First-principles data

| compound | symmetry | case | functional | result | experiment |
|---|---|---|---|---|---|
| Ag2HgGeS2Te2 | C2 | -4.5% uniaxial strain along [010] | r2SCAN | E_strained − E_unstrained 3.875 meV atom⁻¹; stress along the uniaxial loading direction (positive for tension) -0.949 GPa | - |
| stishovite (SiO2) | P42/mnm | - | MACE-MPA-0 (machine-learned potential) | volume 8.1 Å³/atom | volume = 7.75 Å³/atom (diffraction) |
| Li6PN | P-6m2, no. 187 | 1 + 1 superlattice | PBEsol | volume 11.5 Å³/atom | - |
| TiIrCu2 | P4/mmm | - | HSE06 | calculated energy band gap 0.00 eV | - |